First-principles data

At the HSE06@PBE level, Mo4SeTe7 (P3m1) shows a calculated band gap of 0.9 eV. At the RPBE level, BaCaHf2O6 (No. 6) shows a calculated band gap of 3.5 eV. At the MS2 level, Cd3MgSn2O8 (No. 6) ((100) biaxial strain, ε = +2%) shows a calculated band gap of 1.1 eV. At the PBE0 level, Al3InN4 (P-43m) shows a calculated band gap of 4.3 eV. When InBO3 (R-3c) is measured, the band gap is 5.4 eV (powder). At the GW (G0W0 from PBE) level, calcite-type indium orthoborate shows a calculated band gap of 4.5 eV. Experiment gives HgTe (zincblende, F-43m) a band gap of 0.0 eV (298 K, zero-gap, direct). At the r²SCAN+rVV10 level, rock-salt mercuric telluride shows a calculated band gap of 0.0 eV. In experiments on unstrained LiF (NaCl structure, Fm-3m), the band gap is 13.6 eV. According to GW (G0W0 from PBE), LiF (Fm-3m) (-1% uniaxial strain along [001]) has a calculated band gap of 13.3 eV. At the HSE06 level, PI3 (phosphorus triiodide) (No. 148) (-1% [1-100] uniaxial strain) shows a calculated band gap of 2.7 eV. According to rev-vdW-DF2, Mo4STe7 (No. 8) ((001) biaxial strain, ε = -1%) has a calculated band gap of 0.5 eV. According to PBE, KNaCo4Se4 (C2/m) (+1.5% biaxial strain in the (001) plane, other dimensions held) has a calculated band gap of 0.0 eV. According to r2SCAN, ThSi (thorium monosilicide) (No. 194) (-1.5% [0001] uniaxial strain) has a calculated band gap of 0.0 eV. According to PBEsol, SnGeSb4Te8 (No. 8) (+1% [001] uniaxial strain) (remark: doubtful: the gap is so narrow that the bands may be crossed or inverted) has a calculated band gap of 0.1 eV. At the PBE level, AgCuAl (No. 156) (uniaxial strain ∥ [0001]: +2.4%, transverse dimensions constant) shows a calculated band gap of 0.0 eV. At the GW (G0W0 from PBE) level, InAlO3 (R3m) shows a calculated band gap of 3.7 eV. According to PBEsol, Hf2ZrTiN4 (No. 65) (+1.8% shear, axes [001] and [010]) has a calculated band gap of 0.0 eV. At the HSE06@PBE level, HgCdC2O6 (R-3) shows a calculated band gap of 3.2 eV. According to GLLB-SC, a 2D sheet of SnO (stannous oxide) has a calculated band gap of 4.4 eV. At the r2SCAN level, Ni2Al (P-3m1) shows a calculated band gap of 0.0 eV. At the GW (G0W0 from PBE) level, SnSiO4 (No. 65) (in the unit cell of SnGeO4) shows a calculated band gap of 2.4 eV. At the PBEsol level, HfZr2GeO8 (No. 82) ((001) biaxial strain, ε = -1%) shows a calculated band gap of 4.3 eV. According to HSE06@PBE, Ba2HfZrO6 (P4/mmm) (+2.25% uniaxial strain along [001], other dimensions held) has a calculated band gap of 5.1 eV. According to rVV10, HfSnO4 (No. 164) has a calculated band gap of 2.1 eV. At the HSEsol level, Sc2GeSiO7 (No. 8) shows a calculated band gap of 6.5 eV. According to HSEsol, CuF2 (cupric fluoride) (No. 61) (+0.5% [100] uniaxial strain) has a calculated band gap of 4.7 eV. According to LDA, Cd3SSeTe (P3m1) (+3% biaxial strain in the (0001) plane) (remark: doubtful: the gap is so narrow that the bands may be crossed or inverted) has a calculated band gap of 0.1 eV. In the lab, unstrained Al2O3 (α, R-3c) shows a band gap of 8.7 eV (single crystal). According to GW (G0W0 from PBE), Al2O3 (R-3) (-4.5% biaxial strain in the (0001) plane) has a calculated band gap of 9.2 eV. At the PBEsol level, YZrPt4 (No. 216) (in the unit cell of ScZrPt4) shows a calculated band gap of 0.0 eV. As measured, WSSe (P3m1) has an optical gap of 1.9 eV (film, 1 layer, 0 K, photoluminescence). According to HSE06@PBE, WSSe (Pm) (-3.6% biaxial strain in the (001) plane) has a calculated band gap of 1.4 eV. At the PBEsol+D3(BJ) level, Hg2BiBr (No. 160) shows a calculated band gap of 0.0 eV. According to HSE06@PBE, KBiO2 (No. 166) has a calculated band gap of 1.9 eV. According to r2SCAN, LaCuSTe (No. 14) ((010) biaxial strain, ε = +0.75%) has a calculated band gap of 0.7 eV. According to PBE, TiCo2Al (P4/mmm) (+2% biaxial strain in the (110) plane) has a calculated band gap of 0.0 eV.